We ran OFR2 on trimanganese silicide (Mn3Si) (Pm-3n, cubic) (at 8 gigapascals) and found that its magnetization M is 0.50 μB/atom. We ran r2SCAN meta-GGA on HfMn3Zn8 (P3m1) and found that its magnetization M is 0.78 μB/atom. We ran r²SCAN+rVV10 on PtCoMnMg (P-42m, tetragonal) (under biaxial strain of -1% in the (100) plane) and found that its magnetization M is 1.30 μB/atom. When Ir3Cr (Pm-3m, cubic) is calculated with LAK, the magnetization M is 0.32 μB/atom. When MnFe2Co4Pt2 (P3m1) (+2% biaxial strain in the (0001) plane) is calculated with HISS (remark: doubtful: the cells may be in different spin or electronic states, so their differences needn't come from the stated change), the magnetization M is 2.15 μB/atom. We ran PBEsol+SOC on Ru2MnY2 (Immm, orthorhombic) and found that its magnetization M is 0.66 μB/atom. We ran GGA-PBEsol on BiPt6Cr (P4/mmm, tetragonal) and found that its magnetization M is 0.44 μB/atom. When CoPt3 (Pm-3m) (+1% uniaxial strain along [001], other dimensions held) is calculated with WC, the magnetization M is 0.69 μB/atom. Measurements on unstrained Co0.25Pt0.75 (Pm-3m) find a saturation moment per atom of 0.61 μB. When Pt2FeTi (I4/mmm, tetragonal) is calculated with GGA-PBEsol, the magnetization M is 0.60 μB/atom. We ran GGA-PBEsol on WCuPb2O6 (C2/m, monoclinic) and found that its magnetization M is 0.10 μB/atom. We ran PBEsol+SOC on Heusler Co2MnGe (under biaxial strain of +1.6% in the (001) plane) and found that its magnetization M is 1.25 μB/atom. In the lab, unstrained Co2MnGe (L2_1, Fm-3m) shows a saturation moment per atom of 1.21 μB. When Pd3Cu5Co (Imm2, orthorhombic) is calculated with TASK, the magnetization M is 0.26 μB/atom. We ran GGA-PBEsol on NiLiRb2F6 (Fm-3m, cubic) (FM state) and found that its magnetization M is 0.10 μB/atom. When manganese perrhenate (MnRe2O8) (P-3m1, trigonal) (under biaxial strain of +1% in the (0001) plane) is calculated with r²SCAN+rVV10 (remark: not the ground state), the magnetization M is 0.45 μB/atom. When Ni2Lu (Fd-3m, cubic) (in the unit cell of ScNi2) is calculated with optPBE-vdW, the magnetization M is 0.00 μB/atom. When ZnPtCoO4 (Imma, orthorhombic) is calculated with optB88-vdW, the magnetization M is 0.39 μB/atom. When AuMnS2 (C2/c) is calculated with GGA-PBEsol, the magnetization M is 0.53 μB/atom. When VZrHfTe6 (Cm, monoclinic) is calculated with rVV10, the magnetization M is 0.18 μB/atom. We ran r2SCAN meta-GGA on PdPtCo3 (R3m, rhombohedral) (FM state) and found that its magnetization M is 1.26 μB/atom. We ran HSE06 hybrid DFT on GaCoSc2 (P4/mmm, tetragonal) and found that its magnetization M is 0.29 μB/atom. When MnVSrP2 (I-4m2, tetragonal) is calculated with SCAN+rVV10 (remark: doubtful), the magnetization M is 0.36 μB/atom. We ran PBEsol+SOC on Ag2UF6 (P-62m) and found that its magnetization M is 0.18 μB/atom. When Ir2FeCr (Pmmm, orthorhombic) (under biaxial strain of +3% in the (001) plane) is calculated with PBEsol+SOC (remark: doubtful), the magnetization M is 0.49 μB/atom. We ran PBEsol+SOC on CrIr2Rh (P4/mmm) and found that its magnetization M is 0.30 μB/atom. When copper(II) hexafluorozirconate (CuZrF6) (I4/m, tetragonal) is calculated with GGA-PBEsol, the magnetization M is 0.12 μB/atom. We ran revTPSS on AlNi5Co (I4mm, tetragonal) and found that its magnetization M is 0.57 μB/atom. When Mn3Co4Al (Cmmm) (Cmmm order with 33% unlike pairs) is calculated with GGA-PBEsol, the magnetization M is 1.50 μB/atom. When manganese fluorotitanate (MnTiF6) (Fm-3m, cubic) (under biaxial strain of -1% in the (111) plane) is calculated with GGA-PBEsol, the magnetization M is 0.62 μB/atom. When Co5Si6 (Immm) is calculated with GGA-PBEsol, the magnetization M is 0.17 μB/atom. We ran r2SCAN meta-GGA on Ni3CoFe (R3m, rhombohedral) (at 16 gigapascals) and found that its magnetization M is 1.31 μB/atom. We ran GGA-PBEsol on Co (Fm-3m) (spins tetrahedral) and found that its magnetization M is 0.00 μB/atom. As measured, Co (fcc, Fm-3m) has a saturation moment per atom of 1.7 μB (bulk phase value). We ran AM05 on CoSiPt4 (Cmmm, orthorhombic) and found that its magnetization M is 0.31 μB/atom.